Simulation summary

LAK on r2SCAN geometries gives an In atom (bonded to 6 O; 3.44 Å from the defect) at an O vacancy holding one H (charge -1; as H on metal; the missing O was bonded to 1 In and 2 Ga; nearest metals In at 1.5 Å, Ga at 2.1 Å, Ga at 2.1 Å, In at 3.2 Å and Ga at 3.4 Å) in In-Ga-O in the amorphous phase (In:Ga at. ratio 2:1) (remark: such values missed their lab check, which had only other elements; a learned potential made the glass; the structure isn't a minimum in HSE06; it may ionize in a larger cell; metals trap two of the electrons, and in HSE06 such forms are almost never as stable as charge +1) a QCC C_Q for In-115 of 207 MHz.
HISS gives interstitial O near the interface of amorphous HfO2 on amorphous SiO2 (2.1 Å into the amorphous HfO2 from interface 2, bonded to 1 Hf + 1 Si at charge 0, bonded to 2 Hf + 1 Si at charge -2) (remark: one site in one model; shallow levels aren't counted; the defect moves or rebonds away from this site; its depth differs with its charge) a most stable defect charge state with the Fermi energy at the amorphous HfO2 valence-band edge of 0.00 e and a thermodynamically stable charge state for EF at the a-HfO2 CBM of -2 e.
r²SCAN gives an O atom (bonded to 3 Ga; 3.32 Å from the defect) at an O vacancy holding one H (charge +1; as H on metal; the missing O was bonded to 2 Ga and 2 Zn; nearest metals Ga at 2.2 Å, Zn at 2.4 Å, Ga at 2.4 Å, Zn at 2.6 Å and Ga at 3.5 Å) in Ga-Zn-O in the amorphous phase (Ga:Zn at. ratio 2:1) (remark: not checked against measurements; a learned potential made the glass; without the cell's charged background, about 0.2 eV higher per unit of positive charge; with the core hole its sign may differ) an initial-state O 1s binding energy relative to the average for oxygen in the defect-free film of 0.14 eV and an initial-state chemical shift of the O 1s XPS binding energy from the same atom's defect-free value of -0.93 eV.
transition-state theory on RPBE//r2SCAN+rVV10 predicts that the etch step (*Ge)2(*GeH)Ge(CH3) + H2O(g) → (*Ge)2Ge(CH3)(OH) + *GeH2 (H2O breaking the Ge-Ge dimer bond) on H/Ge(100)-(2×1) with H-Ge-Ge-H dimers (lateral cell size: 1.28 nm²) (remark: r2SCAN+rVV10 missed its lab check on barriers) has a log₁₀[r(1 Torr, 25 °C)/s⁻¹] for reaction from the gas phase (r per free site) of -24.4, a log₁₀[r(1 Torr, 250 °C)/s⁻¹] for reaction from the gas phase (r per free site) of -12.8 and a log₁₀[r(1 Torr, 600 °C)/s⁻¹] for reaction from the gas phase (r per free site) of -6.6.
Experiment gives NiSi2 (Fm-3m) a formation enthalpy of -87.7 kJ/mol (thermochemical value of Oelsen and Samson-Himmelstjerna). PBEsol on r2SCAN geometries predicts that NiSi2 (Fm-3m) has a ΔHf of -0.45 eV per atom.
LAK with a full core hole on r2SCAN geometries predicts that an O atom (neighbours Ga at 1.93 Å (which has 5 O), Zn at 1.98 Å (4 O), In at 2.25 Å (5 O), In at 2.37 Å (5 O); 2.55 Å from the defect) at an O vacancy (charge 0; the missing O was bonded to 1 In, 1 Ga and 1 Zn; nearest metals Ga at 1.4 Å, In at 1.8 Å, Zn at 2.0 Å, In at 3.6 Å and In at 3.8 Å) in amorphous 2:1:1 indium-gallium-zinc oxide (broadened by 1 eV, energy scale aligned to the experimental peak of ZnO) (remark: not checked against measurements; a learned potential made the glass) has an O K-edge XAS peak cross-section (1st of 4 peaks) of 0.95 Mb, a cross section at the 2nd of 4 maxima in the O K-edge NEXAFS of 0.81 Mb, a photoabsorption cross-section σ at the 3rd of 4 O K-edge peaks of 0.54 Mb and a peak absorption cross section σ_peak at the oxygen K edge (4th peak out of 4) of 0.49 Mb.
RPBE gives Bi3 cluster on Ag(111) (most stable structure located, not reacted with the substrate) (remark: the same calculation in r2SCAN+rVV10 missed its lab check) a −E_form per atom of the adsorbed cluster, relative to isolated adatoms (positive = stable) of 0.43 eV, a dissociation energy for loss of one atom as an isolated adatom of 0.87 eV and an Eb/n relative to isolated gas-phase atoms (positive = bound) of 2.30 eV.
PBE0-D3(BJ)//ωB97X-D3(BJ) predicts that gaseous Mo(PH3) (name: (phosphine)molybdenum) (remark: not checked against measurements; a species has a lower, rearranged form) has an adiabatic EA (anion relaxes to weakly associated fragments) of 0.31 eV.
r2SCAN+rVV10 gives the reaction Mg-O + H2 → Mg-H + H-O of one molecule with one Mg-O bond in MgSiO3 with an amorphous structure (one representative bond of length 2.03 Å between the attacked Mg (bound to 5 O) and the departing O (bound to 1 Si and 2 Mg, at 121° and 124° to the bond)) (remark: not checked against measurements; a learned potential made the glass; the search is unsure in glasses with a metal) a reactant complex energy with respect to the isolated molecule and the empty glass of 0.31 eV.
BEEF-vdW on rescaled rev-vdW-DF2 geometries predicts that inward migration of N at the mixed Mo/Si-terminated (110) surface of tetragonal MoSi2 (N overlayer of areal density 9.3 nm⁻² (5 atoms per cell), most weakly held atom penetrating from its optimal site no more than 2.15 Å beneath the surface to its optimal site 2.15 to 4.3 Å beneath it, remainder left adsorbed) (remark: not checked against measurements; the layer reconstructs the surface, and other reconstructions may be lower; a whole plane shifted sideways, so it may depend on the slab's size) has an overall ΔE‡ (no ZPE correction) of 3.59 eV.
transition-state theory with Eckart tunneling on ωB97M-V//ωB97X-D3(BJ) gives the bimolecular gas-phase exchange BCl2CH3 + Al(CH3)3 → BCl(CH3)2 + Al(CH3)2Cl (remark: not checked against measurements; overstated, as the saddle lies below the reactants) a log10 per-collision reaction probability (HPL, 100 °C) of -5.2, a log10 per-collision reaction probability (HPL, 200 °C) of -5.3, a log10 per-collision reaction probability (HPL, 300 °C) of -5.3 and a log10 per-collision reaction probability (HPL, 400 °C) of -5.2.
rev-vdW-DF2 predicts that Co(CO)3(NO)* → Co(CO)3* + NO* on Co-precovered, Si-terminated CoSi2(111) (5.4 Co/nm²) (periodic surface cell of 1.12 square nanometres) has a breaking Co-N bond distance at the TS of 3.20 angstrom, a magnitude of the imaginary vibrational wavenumber at the saddle point, slab kept rigid of 66 1/cm, a q_ads(TS), net Bader charge of -0.72 e and a ΔE_ZPE‡ for the forward reaction of -0.01 eV.